DFT results

Q: What does PBE+rVV10L give for 1T-HfSe2 (ε_biax = +3% in the (0001) plane, all other strains zero) (remark: without LO-TO splitting)?
A: The highest phonon wavenumber at q = 0 (without LO–TO splitting) is 199 1/cm.

Task: estimate the PET-MAD-S 1.6 (machine-learned potential) result for rhombohedral InF3 in R-3c (external pressure of 5 GPa) (remark: without LO-TO splitting).
Answer: highest phonon wavenumber at q = 0 (without LO–TO splitting) 599 1/cm

Task: estimate the DFT (r2SCAN) result for cubic VFe2Al in Fm-3m (uniaxial [001] strain of -4.5%, laterally clamped) (remark: without LO-TO splitting).
Answer: highest phonon wavenumber at q = 0 (without LO–TO splitting) 442 1/cm

Q: What does PET-OMat-S (machine-learned potential) give for TiMoCu4 in F-43m (remark: without LO-TO splitting)?
A: The highest phonon wavenumber at q = 0 (without LO–TO splitting) is 356 1/cm.

Q: What does SCAN give for cubic Al3GaN4 in Pm-3m (external pressure of 16 GPa) (remark: doubtful; without LO-TO splitting)?
A: The highest phonon wavenumber at q = 0 (without LO–TO splitting) is 792 1/cm.

Task: estimate the DFT (r2SCAN) result for spinel CdCr2S4 in Fd-3m (+0.5% biaxial strain in the (001) plane) (remark: without LO-TO splitting).
Answer: highest phonon wavenumber at q = 0 (without LO–TO splitting) 385 1/cm
In the lab, unstrained CdCr2S4 (cubic spinel, Fd-3m) shows a highest zone-centre phonon of 396 cm⁻¹ (single crystal, Raman scattering).

Q: What does r2SCAN+D4 give for tetragonal Hg5Se4Te in I-4m2 (remark: without LO-TO splitting)?
A: The highest phonon wavenumber at q = 0 (without LO–TO splitting) is 164 1/cm.

Task: estimate the DFT-LDA result for tetragonal Hf2ZrTiS8 in P-42m (remark: without LO-TO splitting).
Answer: highest phonon wavenumber at q = 0 (without LO–TO splitting) 391 1/cm

Q: What does MACE-MPA-0+D3(BJ) (machine-learned potential) give for monoclinic YAl2Cu3O6 in C2/m (remark: without LO-TO splitting)?
A: The highest phonon wavenumber at q = 0 (without LO–TO splitting) is 733 1/cm.

Q: What does DFT (PBEsol) give for GeSiO4 in F-43m (on the lattice of ZrSiO4) (remark: without LO-TO splitting)?
A: The highest phonon wavenumber at q = 0 (without LO–TO splitting) is 800 1/cm.

Q: What does MACE-MPA-0 (machine-learned potential) give for Ni4SnSi3 in R3 (remark: without LO-TO splitting)?
A: The highest phonon wavenumber at q = 0 (without LO–TO splitting) is 344 1/cm.

Q: What does MACE-MPA-0 (machine-learned potential) give for orthorhombic RhPtPb4 in Cmme (remark: without LO-TO splitting)?
A: The highest phonon wavenumber at q = 0 (without LO–TO splitting) is 113 1/cm.